Computed values

layered perovskite Sr$_{2}$TiO$_{4}$ by HSE06 hybrid DFT → calculated VBM–CBM gap 3.49 eV [measured: optical gap 3.46 eV (from a Tauc plot for an indirect gap, at an unstated temperature, by diffuse reflectance, on a powder)]
Al1 Sb1 by HSE06 hybrid DFT → calculated VBM–CBM gap 1.80 eV [measured: band gap 1.6 eV (sphalerite, 298 K)]
Au1 Ba2 In1 O4 [#123] by HSE06 hybrid DFT → calculated VBM–CBM gap 2.80 eV
LaIrGa5 [P4/mmm], on the lattice of LaCoGa5 by DFT (PBEsol) → calculated VBM–CBM gap 0.00 eV